DFT results

LAK predicts that L12 Fe3Ga has a magnetic moment of 1.87 μB per atom.
r²SCAN gives Co11Pb4Si in Pm-3m a magnetic moment of 1.02 μB per atom.
HSE predicts that a (110)-oriented MnRh2Ga surface in Fm-3m, no. 225 (8.4 Å film) has a magnetic moment of 1.27 μB per atom.
HSE03 gives a (100)-oriented Fe2Pd8Sb surface in C2/m, no. 12 (20.0 Å film) a magnetic moment of 0.75 μB per atom.
GGA-PBEsol predicts that a (110) film of MnFeAl2 (about 8 Å thick, with Ru for the outermost Fe) has a magnetic moment of 0.86 μB per atom.
r2SCAN+rVV10 gives Co3Cu4 in I4mm a magnetic moment of 0.79 μB per atom.
HISS predicts that ZrFeSb in P63mc, no. 186 has a magnetic moment of 0.66 μB per atom.
r²SCAN gives the (11-20) surface of Co2PdNi4 in R-3m (3.8 Å film) a magnetic moment of 1.10 μB per atom.
GGA-PBEsol gives full-Heusler MnCu2In a magnetic moment of 0.91 μB per atom. Measurements on MnCu2In (Fm-3m) find a saturation moment per atom of 1 μB (moment per Mn).
HSE predicts that a (110)-oriented Fe6PtPdNi2 surface in P4mm, no. 99 (3.7 Å film) has a magnetic moment of 2.16 μB per atom.
r²SCAN gives a (10-11)-oriented BaFe2H6 surface in P6/mmm, no. 191 (9.2 Å film) a magnetic moment of 0.59 μB per atom.
GGA-PBEsol predicts that a slab cut parallel to the (001) plane of Ti2Co (about 10 Å thick ({100} on the underlying cubic axes), with Nb for the outermost Ti) (remark: doubtful) has a magnetic moment of 0.42 μB per atom.